First-principles data

When Y2SiO5 (C2/c) is measured, the optical gap is 6.69 eV (8 K).
Q: What does HSE give for X2 phase Y2SiO5?
A: The calculated band gap is 6.5 eV.

When CuSbS2 (Pnma) is measured, the band gap is 1.5 eV.
Q: What does HSE give for chalcostibite CuSbS2 (Pnma)?
A: The calculated band gap is 1.6 eV.

Q: What does r²SCAN give for Co2CaSi3 (Cmcm)?
A: The calculated band gap is 0.0 eV.

Q: What does r²SCAN give for Ti10O13 (C2/m)?
A: The calculated band gap is 0.0 eV.

As measured, SbSiTe3 (R-3) has a band gap of 0.6 eV (powder, optical absorption edge).
Q: What does HSE give for SbSiTe3 (R-3)?
A: The calculated band gap is 1.1 eV.

Experiment gives LaNb3O9 (perovskite) a band gap of 3.22 eV.
Q: What does HSE give for LaNb3O9 (P21/m)?
A: The calculated band gap is 5.0 eV.

Q: What does HSE give for AgCs2SbCl6 double perovskite (Fm-3m)?
A: The calculated band gap is 2.1 eV.

Q: What does HSE give for Sr5Sn2As6 (Pbam)?
A: The calculated band gap is 0.7 eV.

Measurements on Hf2La2O7 (pyrochlore, Fd-3m) find an optical gap of 5.55 eV (film, indirect, annealed at 950 C, transmittance Tauc plot).
Task: estimate the DD-r²SCANH with spin-orbit coupling result for pyrochlore Hf2La2O7 (Fd-3m).
Answer: calculated band gap 6.9 eV

Q: What does HSE give for Y4C7 (P21/c)?
A: The calculated band gap is 1.2 eV.

Task: estimate the HSE result for SnK (I41/acd).
Answer: calculated band gap 1.2 eV

When MgCu2SiS4 (orthorhombic, Pmn21) is measured, the band gap is 3.2 eV.
Q: What does an optimally tuned hybrid with spin-orbit coupling give for MgCu2SiS4 (I-42m)?
A: The calculated band gap is 3.4 eV.

Q: What does HSE give for SnZn2SiSb4 (I-4)?
A: The calculated band gap is 0.8 eV.

Task: estimate the r²SCAN result for RhFe4Si (P4/mmm).
Answer: calculated band gap 0.0 eV

Q: What does DD-r²SCANH with spin-orbit coupling give for Sr3P14 (P21/c)?
A: The calculated band gap is 2.8 eV.

Task: estimate the HSE result for Ru2Sr3O9 (P-1).
Answer: calculated band gap 1.8 eV

As measured, Al3Ta (I4/mmm) has a band gap of 0 eV (metallic, no gap).
Task: estimate the r²SCAN result for D022 Al3Ta (I4/mmm).
Answer: calculated band gap 0.0 eV

Q: What does an optimally tuned hybrid with spin-orbit coupling give for CuMg2Ca2As3 (P63/mmc)?
A: The calculated band gap is 1.2 eV.

Q: What does HSE06 with spin-orbit coupling give for BaC4O4 (I4/mcm)?
A: The calculated band gap is 4.2 eV.

Experiment gives BP (zinc blende, F-43m) a band gap of 2.0 eV.
Task: estimate the GW (G0W0@r²SCAN) result for wurtzite BP (P63mc).
Answer: calculated band gap 1.9 eV

Task: estimate the DD-r²SCANH with spin-orbit coupling result for Zr3Y4O12 (P1).
Answer: calculated band gap 6.9 eV

Task: estimate the r²SCAN result for Sc3AsS2 (P-3m1).
Answer: calculated band gap 0.0 eV

Task: estimate the HSE result for Cu2AlS3 (Cc).
Answer: calculated band gap 0.0 eV

Q: What does an optimally tuned hybrid with spin-orbit coupling give for Cu6As4S9 (P1)?
A: The calculated band gap is 1.1 eV.